With r²SCAN, we obtain for Sn2Ge2Te3Se (Cm, No. 8) a formation energy of -0.2 eV/atom.
With MACE-MPA-0 (machine-learned potential), we obtain for a MoPt2-type VNi2(001) slab (11.4 Å thick film) a surface energy of 2.6 J/m2.
Calculations on a Li2PdIn(110) slab (F-43m, No. 216) (6.7 Å thick film) with CHGNet 0.3.0 (machine-learned potential) yield a surface energy of 0.4 J/m2.
Calculations on the (11-20) surface of Hg5SSe4 (R3m) (6.5 Å film) with GGA-PBEsol yield an electron affinity of 4.6 eV.
Calculations on an isolated sheet of In2Ga4SeS5 (Cm, No. 8) (1L nanosheet) with r²SCAN+D3(BJ) yield a cleavage energy of 0.3 J/m2.
With MACE-MPA-0 (machine-learned potential), we obtain for GaAl4P5 (I-4m2, No. 119) a shear modulus (Hill average) of 43.68 GPa, a Young's modulus (Hill average) of 113.2 GPa, an elastic constant C11 of 162.1 GPa, an elastic constant C12 of 40.42 GPa, an elastic constant C13 of 74.76 GPa and an elastic constant C33 of 128.7 GPa.
Calculations on Nb3MoCN2 (I4mm, No. 107) with r²SCAN yield a density of states within about 0.4 eV of the Fermi level of 0.503 states/eV per atom.
Calculations on AuCuAl2O4 (P-6m2, No. 187) with r²SCAN yield a lattice constant a of 2.875 Å and a lattice constant c of 11.76 Å.
Calculations on RhPtNiAl3 (C2, No. 5) with GGA-PBEsol yield a density of states within about 0.4 eV of the Fermi level of 0.448 states/eV per atom.
With GGA-PBEsol, we obtain for a neutral Hf monovacancy (V_{Hf}) in scheelite HfGeO4 (pure-element reservoirs, 24-atom supercell) (remark: doubtful: it includes the strain energy of another functional's geometry) a formation energy of 15.8 eV.
Experiment gives RbLaS2 (R-3m) an optical gap of 3.84 eV (at room temperature, from photoluminescence excitation spectra, on an Eu-doped single crystal). Calculations on La-site Lu (Lu_{La}) in RbLaS2 (R-3m, No. 166) (sublattice concentration 1/7) with AM05 yield a calculated widest gap near the Fermi level of 2.555 eV and a calculated gap between filled and empty levels of 2.555 eV.
With r²SCAN, we obtain for a NaTaN2(11-20) slab (R-3m, No. 166) (6.2 Å thick film) an electron affinity of 2.2 eV.
Calculations on SnSi2Ge3 (P1) with GGA-PBEsol yield a lattice constant a of 4.040 Å, a lattice constant b of 8.105 Å and a lattice constant c of 9.075 Å.
Calculations on the (010) surface of Li2TiO3 (Immm) (7.9 Å film) with GGA-PBEsol yield a mean distance to the nearest neighbour of 1.927 Å, a distance between the film's outermost nuclei of 6.269 Å and a shortest distance between two atoms of 1.769 Å.
Experiment gives NbP (I41md) a = 3.334, c = 11.378 Å (β, NbAs type) and a density of 6.5 g/cm³ (tetragonal, 298 K). With GGA-PBEsol, we obtain for NbP (I41md) a lattice constant a of 3.319 Å, a lattice constant c of 11.28 Å, a density of 6.620 g/cm³, a mean distance to the nearest neighbour of 2.518 Å and a shortest distance between two atoms of 2.518 Å.
Calculations on Bi substituting for Si in SrSi2 (P4332) (1 in 16) with GGA-PBEsol yield a substitution energy of 0.8 eV.